DFT results

Compound, Symmetry, Case, Functional, Remark, Volume [Å³ per atom], experimental value
WC-type tantalum nitride, -, -, DFT (PBE), -, 10.9, volume = 10.78 Å³/atom (diffraction)
soda niter (sodium nitrate), -, -, DFT-LDA, -, 11.4, volume = 12.69 Å³/atom (diffraction)
LiAuTe, "Fddd, No. 70", [010] axis strained uniaxially by -1.5%, DFT (PBE), -, 26.9, -
ordered Zr0.75Ti0.25O2, "Amm2, No. 38", pressurized to 8 GPa, rigid-ion Morse (force field), doubtful, 10.5, -
RuNiCu, I4mm, -, PET-MAD-S 1.6 (machine-learned potential), -, 11.9, -
In4Ga2Sb3As3, "P-4m2, No. 115", [110] axis strained uniaxially by +1%, PET-OMAD-S (machine-learned potential), -, 29.4, -
β-cesium tin iodide, -, -, DFT (PBEsol), -, 45.5, "CsSnI3 (Pnma): volume = 43.59 Å³/atom (300 K, diffraction)"
Mo4S7Se, P3m1, -, GFN1-xTB (tight binding), doubtful: it relaxed to a cell whose proportions differ from the given one's by over 8%, 18.2, -
PbZrO2Se, "P4/mmm, No. 123", -, DFT (PBEsol), -, 18.6, -
FeNiSi2, P21, -1.5% biaxial strain in the (001) plane, DFT-LDA, -, 10.3, -
YBiMn2O6, R3, -, PBE+U, -, 13.2, -
GaSb2P2As, "P3m1, No. 156", -, DFT (PBE), doubtful: it relaxed to a cell whose proportions differ from the given one's by over 8%, 30.6, -
tetradymite-type Sb2SeTe2, "R-3m, No. 166", under biaxial strain of -1.6% in the (0001) plane, PET-OMat-S+D3(BJ) (machine-learned potential), -, 29.5, "unstrained Sb2SeTe2 (R-3m): volume = 30.32 Å³/atom (302 K, diffraction)"
Sn2SeTe, R-3m, -, BLYP, -, 33.4, -
3C-SiC, F-43m, -, PW91, -, 10.7, volume = 10.35 Å³/atom (diffraction)
WTiO4, Cmmm, at 4 GPa, DFT (PBEsol), -, 10.6, -
In2GaAs3, "I-4m2, No. 119", -, DFT (PBEsol), -, 26.3, -
Ni4MgGe, "P-6m2, No. 187", -, WC, -, 11.8, -
ordered Mg0.25Cd0.5Zn0.25S, "I-4, No. 82", -, DFT (PBE), -, 23.7, -
TiMoN, I41md, +1.2% uniaxial strain along [100], PET-MAD-S 1.6 (machine-learned potential), -, 12.1, -
ZrPtS2Se2, "C2/m, No. 12", -, vdW-DF-C09, -, 21.1, -
MgO (magnesium oxide), -, [111] axis strained uniaxially by -3%, PBEsol+D3(BJ), -, 9.1, unstrained MgO (Fm-3m): volume = 9.34 Å³/atom (diffraction)
Fe9PtNi2, P4/mmm, -, MACE-MPA-0 (machine-learned potential), -, 12.2, -
α-nickel(II) sulfide, -, under biaxial strain of +2.4% in the (0001) plane, r2SCAN meta-GGA, -, 13.5, "unstrained NiS (P63/mmc): volume = 13.71 Å³/atom (300 K, diffraction)"